Computed values

Ta [Im-3m] (at 4 GPa) was studied in PET-OMAD-S (machine-learned potential), where its atomic volume equals 17.3 Å^3/atom. Experiment gives Ta (Im-3m) at ambient pressure a volume of 18.01 Å³/atom (diffraction).
Within LDA, NiB [Cmcm] (under biaxial strain of -2.4% in the (100) plane) is found to have an atomic volume of 7.5 Å^3/atom. When unstrained NiB (Cmcm) is measured, the volume is 8.02 Å³/atom (diffraction).